compound & symmetry & case & method & remark & result & expt. \\
\hline
zirconium titanium vanadium nitride (Zr$_2$TiVN$_4$) & R3m & (11$\bar{2}$0) slab, 4.6-Å-thick slab & DFT-PBEsol & - & density of electronic states g(E) within roughly 0.2 eV on either side of the Fermi level 0.632 states/eV per atom & - \\
intermetallic BaSr$_8$Ca$_4$ (1 0 0) surface & I4/m & 14.8-Å-thick slab & HSE03 & - & workfunction 2.59 eV & - \\
USb$_2$O$_6$ & C2/m & - & r2SCAN+D3(BJ) & - & average volume per atom 14.8 A^3/atom & volume = 14.96 Å³/atom (diffraction) \\
nickel boride (NiB$_4$) & R$\bar{3}$m & (11$\bar{2}$0) slab, 8.7-Å-thick slab & DFT-PBEsol & - & workfunction 5.31 eV & - \\
intermetallic Mg$_5$Y & - & (101) film, ~13 Å thick ({301} of the parent tetragonal lattice), outermost Mg replaced by Ca & DFT-PBEsol & - & mean nearest-neighbour distance 3.154 Å; thickness excluding van der Waals radii 13.36 Å; nearest-neighbour distance from a substitution site to the rest of the slab 3.320 Å & - \\
chalcopyrite silver thioaluminate & - & - & HLE17 & - & calculated largest E$_g$ near the Fermi energy 3.145 eV; calculated electronic gap between occupied and empty levels 3.145 eV & band gap = 3.13 eV (single crystal, room-temperature gap) \\
ordered MgZn$_{0.25}$Cd$_{0.75}$LaIn & P$\bar{4}$3m & - & DFT (r2SCAN) & - & average volume per atom 25.7 A^3/atom & - \\
HgZnSe2 & P-4m2 & neutral Se vacancy, 32-atom cell, from the pure elements & DFT (LDA) & doubtful: it includes the strain energy of another functional's geometry & defect formation enthalpy ΔH$_f$ 2.40 eV & - \\